compound	symmetry	case	theory	remark	result	measured
AgZn3	P-6m2	+2.4% biaxial strain in the (0001) plane	r²SCAN	-	average of the two in-plane principal stresses (tension taken as positive) 4.022 GPa	-
Hf3Si4Zr	Pmmm	-	GGA-PBEsol	-	E_form -0.57 eV atom⁻¹	-
caesium aluminate	Fd-3m	+2% (001) biaxial strain, out-of-plane dimension fixed	GGA-PBE	-	E(ε) − E(0) 7.720 meV atom⁻¹; average of the two in-plane principal stresses (tension taken as positive) 3.546 GPa	-
beta-iron monoboride	-	(001) plane strained biaxially by +1%	revPBE	-	magnetization M 0.62 μ_B/atom	unstrained FeB (FeB type, Pnma): saturation moment per atom 0.56 μB (bulk magnetic measurements)
Mg2SSe	P-4m2	-	HSE	-	theoretical minimum direct band gap 3.856 eV	-
CsSrI3	Cm	-	LDA	-	theoretical minimum direct band gap 3.869 eV	-
ReMoS4	P-3m1	-	r2SCAN+rVV10	doubtful: it includes the strain energy of another functional's geometry	E_form -0.71 eV atom⁻¹	-
inverse Heusler CoSiTi2	-	(001) plane strained biaxially by -2%	LDA	-	theoretical band gap Eg 0.00 eV	-
B4V3	Immm	+1.6% (001) biaxial strain, out-of-plane dimension fixed	optB88-vdW	-	electronic density of states near the Fermi level (within about 0.2 eV) 0.450 states/eV per atom; E(ε) − E(0) 8.864 meV atom⁻¹; average of the two in-plane principal stresses (tension taken as positive) 10.19 GPa	-
In2AlGaAs4	Pm	-	PBEsol+D3	-	theoretical band gap Eg 0.22 eV	-
TiNb2TaC4	P2/m	-	GGA-PBE	-	electronic density of states near the Fermi level (within about 0.2 eV) 0.354 states/eV per atom	-
BiSb5Te9	-	2D form	GGA-PBE	-	a-axis length 4.329 Å; unit cell dimension b 22.54 Å; mean nearest-neighbour distance 3.052 Å; vertical distance between the top and bottom atoms 7.493 Å; d_min(Sb–first shell) 2.995 Å; d_max from Sb to its first coordination shell 3.231 Å	-
Al6CoCu4Ru	P2/m	at 4.5 GPa	GGA-PBEsol	-	d_max from Al to its first coordination shell 3.109 Å; relative change in volume ΔV/V0 -3.106 %	-
rutile germanium oxide	-	+3% (001) biaxial strain, out-of-plane dimension fixed	GGA-PBE	-	lowest ω_opt(Γ) (< 0 if imaginary) 168.3 cm^-1	-
LiMg2Mn3O8	R3m	(0001) plane strained biaxially by -3.6%	GGA-PBEsol	-	magnetization M 0.57 μ_B/atom	-
HfN8Si5	Pm	-	GFN1-xTB (tight binding)	-	hole effective mass mh* harmonically averaged over directions 2.447 m_e; GH 54.57 GPa; isotropic Young's modulus in the Voigt–Reuss–Hill (VRH) scheme 147.3 GPa; Poisson's ratio from the Hill-averaged bulk and shear moduli 0.349; longitudinal sound speed in the polycrystalline material 7.449 km s⁻¹	-
CaHfO2S	P4/mmm	at 3 GPa	LDA	-	cell volume per atom 15.8 Å^3/atom	-
LaYLu2O6	Pm	-	SevenNet-l3i5 (machine-learned potential)	-	E_form -3.51 eV atom⁻¹	-
Al4SSe2Te	Cm	-	revPBE	-	cell volume per atom 25.9 Å^3/atom	-
kyanite (Al2O5Si)	-	ε_[001] = +1.5%, uniaxial	r²SCAN	-	electron band mass 0.41 m_e	-
Ag3Au2Cu3	P4mm	-	GGA-PBEsol	-	cell volume per atom 14.8 Å^3/atom	-
ZrSi5N8	I-4	-	GFN1-xTB (tight binding)	-	B0 194 GPa	-
perovskite KMgF3	Pm-3m	+3% uniaxial strain along [110], other dimensions held	PBE+D4	-	E(ε) − E(0) 4.401 meV atom⁻¹; uniaxial stress (tension positive) 3.402 GPa	-
Al3As2GaPSb	Amm2	(001) plane strained biaxially by +3.6%	GGA-PBE	-	d_max from Al to its first coordination shell 2.660 Å; out-of-plane strain normal to (001) -3.460 %	-
indium(III) fluoride	Pm-3m	at the lattice parameters of ScF3	PET-MAD-S 1.6 (machine-learned potential)	-	lowest ω_opt(Γ) (< 0 if imaginary) 75.71 cm^-1	-
Mo3S3Te5W	Pm	at 2 GPa	LDA	-	hole effective mass mh* harmonically averaged over directions 1.949 m_e	-
rock-salt HfC	Fm-3m	-	GGA-PBEsol	-	Poisson's ratio from the Hill-averaged bulk and shear moduli 0.199; longitudinal sound speed in the polycrystalline material 6.307 km s⁻¹; speed of sound (shear waves, polycrystal) 3.869 km s⁻¹; Debye temperature ΘD from the average sound velocity 550.6 K	Poisson's ratio 0.17 (298 K), Debye temperature 461 K (NaCl type, 298 K, diffraction, X-ray Debye-Waller factors)
PtRu3	Pmm2	-	GGA-PBEsol	-	electronic density of states near the Fermi level (within about 0.2 eV) 1.043 states/eV per atom; avg. Fermi velocity vF 4.006 10⁵ m/s	-
aluminium nitride	F-43m	-	LDA	-	theoretical minimum direct band gap 4.320 eV	AlN (F-43m): smallest direct gap 5.93 eV (film, spectroscopic ellipsometry)
HgMgS10	C2/m	-	LDA	doubtful: it includes the strain energy of another functional's geometry	E_form -0.14 eV atom⁻¹	-
B6FeO12Sr2	P-1	-	r²SCAN	-	highest spin moment of any atom 3.670 μ_B	-
CrMoN5Nb3	P3m1	at 6 GPa	GGA-PBEsol	-	relative change in volume ΔV/V0 -1.670 %	-